Computed values

With PBE, we obtain for orthorhombic CoMnNi$_2$ (Pmmm) an atomic volume of 11.2 Å³/atom.
Calculations on rhombohedral C$_3$GeSn$_4$ (R3m) with LDA yield an atomic volume of 17.7 Å³/atom.
Calculations on BaCo2PAs (I4mm) with LDA yield an atomic volume of 17.4 Å³/atom.
As measured, unstrained CoSe (P63/mmc) has a volume of 15.12 Å³/atom (diffraction). Calculations on orthorhombic CoSe (Cmcm) (-2% biaxial strain in the (001) plane) with PBE yield an atomic volume of 14.4 Å³/atom.
As measured, unstrained MnSe (P63mc) has a volume of 24.70 Å³/atom (diffraction). With LDA, we obtain for tetragonal MnSe (I$\bar{4}$m2) (-1% biaxial strain in the (110) plane) an atomic volume of 21.4 Å³/atom.
With rev-vdW-DF2, we obtain for hexagonal AsBrW (P$\bar{6}$m2) (at 4 GPa) an atomic volume of 18.7 Å³/atom.
Calculations on cubic CGe$_3$Si$_4$ (P$\bar{4}$3m) (+2% biaxial strain in the (111) plane) with PET-OMat-S (machine-learned potential) yield an atomic volume of 19.0 Å³/atom.
As measured, GeMgO3 (C2/c) has a volume of 10.88 Å³/atom (293 K, diffraction). With rigid-ion Morse (force field), we obtain for post-perovskite GeMgO$_3$ an atomic volume of 9.4 Å³/atom.
With rigid-ion Morse (force field), we obtain for orthorhombic Ge$_2$O$_6$Zr (C222) an atomic volume of 20.2 Å³/atom.
Calculations on LiZrC4 (P-1) with PBEsol yield an atomic volume of 11.6 Å³/atom.
Calculations on CsCl-type CoSi (Pm-3m) with PET-OMat-S (machine-learned potential) yield an atomic volume of 10.8 Å³/atom.
Calculations on orthorhombic TaTi (Cmmm) (+1% biaxial strain in the (001) plane) with EAM (force field) yield an atomic volume of 18.1 Å³/atom.
Calculations on Pb3SnTi2O9 (Cmmm) with LDA yield an atomic volume of 12.3 Å³/atom.
With PBE, we obtain for tetragonal Ca$_2$CoO$_6$Re (I4/m) an atomic volume of 11.7 Å³/atom.
With LDA, we obtain for Sn2Ge2Se3Te (P4/mmm) an atomic volume of 24.6 Å³/atom.
Experiment gives unstrained Na2CO3 (C2/m) a volume of 11.52 Å³/atom (diffraction). Calculations on Na2CO3 (C2/m) (+3% biaxial strain in the (010) plane) with PET-OMAD-S+D3(BJ) (machine-learned potential) yield an atomic volume of 11.5 Å³/atom.